DFT results

[HSE06 hybrid DFT] Mg2Si5O12 (Ima2): computed Eg^dir = 6.95 eV
[Slack's formula on r2SCAN's elastic constants] monoclinic B₂GeO₅ (C2): lattice thermal conductivity estimated with the Slack equation at 300 K = 21.0 W/(m·K)
[r2SCAN with independent particles and G0W0's gap, where absorption reaches 1 per μm] monoclinic CaDy₁₄S₁₈Se₆Zr (C2), gap: G0W0, wavelength: 589, thickness: 500 (remark: by direct transitions alone, 0.96 eV above the indirect gap): photon energy at α = 1 × 10⁴ cm⁻¹ = 2.68 eV
[r2SCAN+U] trigonal Be₁₅Cr₂O₁₈ (P3̄1m): E_form = -2.91 eV/atom
[r2SCAN+rVV10, from the optical spectrum] MnTe5 (Cmmm): ωp,intra = 4.74 eV
[r2SCAN meta-GGA] (1 0 2)-oriented tetragonal Al₄PtSi₂Sr surface (P4/mmm): specific surface energy = 0.88 J/m²
[r2SCAN meta-GGA] tetragonal Hf₂MoOZr (P4/mmm): magnetization M = 0.00 Bohr magnetons per atom
[HSE06 with spin-orbit coupling where it matters, over all directions] beta-In2Se3 (R-3m): electron effective mass m* = 0.23 m_e [measured: In2Se3 (phase not stated): electron mass 0.24 m_e]
[r2SCAN meta-GGA] tetragonal Ga₆MgY (P4/mmm): atomic volume = 19.9 Å³ per atom
[strained cells' levels (r2SCAN, without spin-orbit coupling)] AgCuB2Se4 (I-4), temperature: 900, bands: hse06, carriers: electrons, doping: 19: electron DP constant = 3.6 eV
[at 0 K, r2SCAN] cubic FPoTb (P2₁3): maximum clamped Pockels coefficient r^S = 5.99 pm/V, highest ratio of constant-strain n³r to relative permittivity along the field = 6.78 pm/V, maximum clamped electro-optic figure of merit n³r = 132.6 pm/V
[r2SCAN+rVV10] monoclinic Cu₂S₃Se (P2₁): computed VBM–CBM gap = 0.00 eV
[G0W0 with the Bethe-Salpeter equation (from r2SCAN)] uzonite (tetraarsenic pentasulfide): lowest G₀W₀-BSE excitation energy at Q = 0 = 2.83 eV, computed binding energy of the exciton associated with the optical gap = 0.27 eV
[r2SCAN+rVV10] tetragonal GeHfTe (P4/nmm): atomic volume = 22.9 Å³ per atom [measured: volume 21.22 Å³/atom (diffraction)]
[r2SCAN+rVV10] rhombohedral zinc dinitrate (R3̄): magnetization M = 0.00 Bohr magnetons per atom
[r2SCAN+rVV10] tetragonal Br₈ITl₅ (I4̄): computed Eg^dir = 0.99 eV
[r2SCAN+U] GaCrF6 (R-3): density ρ = 4.21 g/cc, formation energy ΔEcp relative to the most competing phases = 1 meV/atom
[r2SCAN+D4] trigonal N₂Sc₂Zr (P3̄m1): density ρ = 4.86 g/cc, formation energy ΔEcp relative to the most competing phases = 70 meV/atom, DOS at the Fermi level = 0.30 per eV per atom
[r2SCAN, from the Fermi surface] tetragonal Hf₅Te₄ (I4/m): ⟨ωp⟩ = 2.69 eV
[r2SCAN+rVV10] monoclinic AgGeMg₂PdSb (P2₁/m): second-highest principal plasma energy divided by the highest = 0.74, total solar absorptance of a smooth, flat surface = 45 %, daylight transmittance at a film thickness of 10 nm = 27 %, −Re(ε)/Im(ε) at a wavelength of 633 nm = 0.00, reflectance (633 nm) = 45 %, reflectance contrast between polarisations at 633 nm = 21 points
[r2SCAN+U] Th2Ti2O7 (Fd-3m): density ρ = 7.70 g/cc, formation energy ΔEcp relative to the most competing phases = 134 meV/atom
[r2SCANh] wurtzite lithium fluoride: computed Eg^dir = 9.68 eV, density ρ = 2.21 g/cc, formation energy ΔEcp relative to the most competing phases = 32 meV/atom [measured: LiF (NaCl type, Fm-3m): density 2.64 g/cm³; LiF (rock salt, Fm-3m): band gap 13.7 eV (mostly low-temperature values)]
[r2SCAN+rVV10] indium monoantimonide-I, temperature: 300: lattice thermal conductivity along the c axis at 300 K (BTE, r2SCAN) = 15.72 W/(m·K) [measured: thermal conductivity 0.18 W/(cm K), or 18 W/(m K) (300 K)]
[r2SCAN meta-GGA] orthorhombic scandium(II) oxide (Pmmn): density ρ = 3.52 g/cc, formation energy ΔEcp relative to the most competing phases = 76 meV/atom, cohesive energy per atom = 6.57 eV/atom, DOS at the Fermi level = 0.21 per eV per atom
[HSE06 hybrid DFT] Li3Ba2NbN4 (Pnnm): E_form = -0.75 eV/atom
[HSE06 hybrid DFT] rhombohedral Ca₂Li₆S₆Sn (R3̄): hole Fermi surface complexity factor (HSE06) = 5.8, smallest principal hole effective mass (HSE06) = 2.31 m_e, HSE06 hole effective mass along the heaviest direction = 7.85 m_e, smallest HSE06-calculated vertical energy distance from the hole band to the next band near the VB edge = 1.01 eV, assured valence-band Fermi surface complexity factor Nv*K* from HSE06 = 5.8, assured m*_DOS,h (HSE06) = 8.68 m_e
[r2SCAN+rVV10] tetragonal CuFPSr (P4/nmm): E_form = -2.04 eV/atom
[r2SCAN meta-GGA] Sr2Sn2V4WMoO22 (P1): E_form = -2.46 eV/atom
[r2SCAN meta-GGA] monoclinic Co₃P₄Si₂ (P2₁/c): bulk modulus = 168 GPa
[r2SCAN+U] MnTiO4 (Cmmm): frequency of the lowest Γ-point optical mode = 144 cm^-1
[rev-vdW-DF2] β-AuSe (C2/m): magnetization M = 0.00 Bohr magnetons per atom
[r2SCAN+rVV10] cubic CuSSe (P2₁3): shear modulus = 35 GPa, E-modulus = 93 GPa